Simulation summary

r2SCAN meta-GGA run on ordered In0.5Al0.5Se in C2/c, no. 15 finished: bulk modulus B0 = 20 GPa
r2SCAN+D3(BJ)-ATM run on 9R-zinc sulfide (remark: without LO-TO splitting) finished: top zone-centre optical mode = 344 1/cm [measured: ZnS (F-43m): highest zone-centre phonon 276.9 cm⁻¹ (inelastic neutron scattering at room temperature)]
r2SCAN+rVV10 run on ferroelectric lithium niobate in R3c, no. 161 finished: calculated direct gap Eg,dir = 4.079 eV [measured: smallest direct gap 3.9 eV (single crystal, 298 K, direct transition)]
r2SCAN+D3(BJ) run on Hf2Zr2Se5Te3 in Pm, no. 6 finished: density of states within about 0.4 eV of the Fermi energy = 0.146 states/eV per atom, highest Γ-point phonon frequency of the simulation cell = 236.4 1/cm
HSE06 hybrid DFT run on AgCuZn2 in P63/mmc, no. 194 finished: calculated VBM–CBM gap = 0.0 eV
MACE-MPA-0 (machine-learned potential) run on Cd4HgZnS6 in P3m1, no. 156 (remark: without LO-TO splitting) finished: top zone-centre optical mode = 292 1/cm
r2SCAN meta-GGA run on In3Au4Zn in P4/mmm, no. 123, using the Mg3Au4Zn cell parameters finished: mean nearest-neighbour (NN) spacing = 2.787 Å, first-shell ⟨d⟩ at the In site = 2.981 Å
HSE06 hybrid DFT run on Cu2SnSb in R-3m, on the lattice of Au2SnSb finished: calculated VBM–CBM gap = 0.0 eV
r2SCAN meta-GGA run on NiAs-type titanium arsenide, at a pressure of 4 GPa finished: density of states within about 0.2 eV of the Fermi energy = 0.732 states/eV per atom, average Fermi velocity = 3.251 10⁵ m/s, Drude ħω_p (rms average over x, y and z) = 3.575 eV, basal-plane Drude plasma energy ħω_p = 3.081 eV, c-axis Drude plasma frequency = 4.398 eV, direction-averaged ρλ = 13.11 10⁻¹⁶ Ω m²
r2SCAN+SOC run on Mo4W5 in P-3m1, no. 164, using the Ta4W5 cell parameters finished: density of states within about 0.2 eV of the Fermi energy = 0.480 states/eV per atom
r2SCAN meta-GGA run on Mg2CdZn2S5 in I-4m2, +3% biaxial strain in the (001) plane, other dimensions held finished: E_strained − E_unstrained = 16.42 meV/atom, average in-plane stress (tensile positive) = 3.764 GPa
PET-OMAD-S (machine-learned potential) run on Sc2ZrN in Immm finished: bulk modulus B0 = 95 GPa
DFT-LDA run on NbSn2PtTe8 in P2/m, no. 10 (remark: doubtful: it relaxed to a cell whose proportions differ from the given one's by over 8%) finished: density of states within about 0.4 eV of the Fermi energy = 0.588 states/eV per atom
HSE06 hybrid DFT run on Sn2PtS3Se3 in Cm, no. 8 finished: calculated direct gap Eg,dir = 1.896 eV
r2SCAN meta-GGA run on zinc-blende BeSe in F-43m finished: lattice parameter a = 5.162 Å, theoretical density = 4.249 g/cm^3, mean nearest-neighbour (NN) spacing = 2.235 Å, shortest Be nearest-neighbour distance = 2.235 Å, longest Be bond length in the first coordination shell = 2.235 Å [measured: a = 5.139 Å (sphalerite, 298 K), density 4.315 g/cm³ (sphalerite)]
DFT (PBEsol) run on Cd2AlAsN4 in Pmn21 finished: average electron effective mass = 0.17 m_0